DFT results

| compound | space group | system | experimental value | theory | remark | V/N [Å3/atom] |
|---|---|---|---|---|---|---|
| hexagonal tantalum diboride | - | -1.2% equibiaxial strain in (10-10) | unstrained TaB2 (P6/mmm): volume = 8.98 Å³/atom (diffraction) | PET-MAD-S 1.6 (machine-learned potential) | - | 9.0 |
| Ag3 Au1 V1 | Cmcm, orthorhombic | - | - | SevenNet-0 (machine-learned potential) | not the ground state | 17.0 |
| KInH2F4 | I422 | - | - | mBEEF | - | 14.8 |
| Ge2 H3 Li1 O5 | P1, triclinic | - | - | r2SCAN | - | 12.6 |
| Ba2 Bi1 Nb1 O6 | C2/m, monoclinic | - | - | MACE-MPA-0 (machine-learned potential) | - | 16.4 |
| Cu5 In1 | P2/m, monoclinic | - | - | HSE06 | - | 13.5 |
| Ni5 Si1 | Cmmm, orthorhombic | - | - | MS-PBEl | - | 10.4 |
| Sc1 Y1 Zn4 | C2/m, monoclinic | - | - | PBEsol | - | 17.6 |
| P1 Ru1 Se1 | P2₁/c, monoclinic | under 3 GPa | - | PET-MAD-S 1.6 (machine-learned potential) | - | 16.2 |
| Ag1 Br6 Fr2 Lu1 | Fm-3m, cubic | uniaxial strain ε = +1.5% along [110] | - | PBEsol | - | 33.8 |
| Ga2 Ni2 Sn1 | P-3m1, trigonal | -4.5% equibiaxial strain in (0001) | - | HSE03 | - | 14.5 |
| ScInGaAl3P6 | P3 | - | - | PET-OMat-S+D3(BJ) (machine-learned potential) | - | 21.9 |